First-principles data

PBEsol run on HfZrAg (I4mm) finished: bulk modulus = 119 GPa
MACE-MPA-0+D3(BJ) (machine-learned potential) run on Mg2Ga2S3Te2 (P-3m1) finished: bulk modulus = 39 GPa
PBEsol run on VB3 (C2/m) finished: bulk modulus = 279 GPa
PBEsol run on TiPd2In (Fm-3m) finished: bulk modulus = 163 GPa
PET-MAD-S 1.6 (machine-learned potential) run on WRhCu2 (P4/mmm) finished: bulk modulus = 194 GPa
PBEsol run on B2 YZn, at 1 gigapascals finished: bulk modulus = 70 GPa [lab value: YZn (Pm-3m) at ambient pressure: bulk modulus = 64.2 GPa (single crystal, from single-crystal elastic constants)]
SevenNet-l3i5 (machine-learned potential) run on Mo2Ti3Mn (R-3m) finished: bulk modulus = 149 GPa
PET-MAD-S 1.6 (machine-learned potential) run on Mg3Zn3S4Se2 (P3m1) finished: bulk modulus = 61 GPa
PET-OMat-S (machine-learned potential) run on TiNb2WP4 (Pmm2) finished: bulk modulus = 176 GPa
HSE03 run on Mn3FeAl4 (P4/mmm) (remark: doubtful: it relaxed to a cell whose proportions differ from the given one's by over 8%) finished: bulk modulus = 93 GPa
PET-MAD-S 1.6 (machine-learned potential) run on MgScB4 (Pmma), 2/2 superlattice finished: bulk modulus = 143 GPa
PBEsol run on Cu2TlAlSeS3 (P1) finished: bulk modulus = 73 GPa
MACE-MPA-0+D3(BJ) (machine-learned potential) run on La2Hf2O7 (C2/m) finished: bulk modulus = 92 GPa
PBEsol run on Zr2As (I4/mmm) finished: bulk modulus = 135 GPa
PET-MAD-S 1.6 (machine-learned potential) run on Rb2KCl3 (P-3m1) finished: bulk modulus = 17 GPa
GFN1-xTB (tight binding) run on Cu7Te (Fm-3m) finished: bulk modulus = 98 GPa
PET-MAD-S 1.6 (machine-learned potential) run on In5Sb3Te3 (Pmm2) finished: bulk modulus = 28 GPa
PBEsol run on RhPt2Zn (P4/mmm) finished: bulk modulus = 244 GPa
HSE06 run on TaMo2SiC4 (P3m1) finished: bulk modulus = 233 GPa
PBEsol run on W2CuNi (P4/mmm) finished: bulk modulus = 264 GPa
HSE06 run on ZrTiPd2Cu2In2 (P-4m2) finished: bulk modulus = 139 GPa
r2SCAN+rVV10 run on Hf4S3Se3Te2 (P3m1) finished: bulk modulus = 33 GPa
PBEsol run on CdAu2GeS2Se2 (C2) finished: bulk modulus = 19 GPa
PBEsol run on CsRb3AuI2Cl (Pm) finished: bulk modulus = 12 GPa
rVV10 run on In2AsPSe8 (P1) finished: bulk modulus = 24 GPa
PBEsol run on MgZr3 (Pmmn) finished: bulk modulus = 85 GPa
PBEsol run on BaSiTeO6 (P-6c2) finished: bulk modulus = 112 GPa
PBEsol run on Mg2SnGeO6 (R3) finished: bulk modulus = 160 GPa
r2SCAN run on MgSc2Al (Fm-3m) finished: bulk modulus = 68 GPa
PBEsol run on YScAlN3 (C2/m) finished: bulk modulus = 195 GPa
PBEsol run on LiYTe2 (I4_1/amd) finished: bulk modulus = 41 GPa
PBEsol run on Fr2Au6SeS3 (Cm) finished: bulk modulus = 12 GPa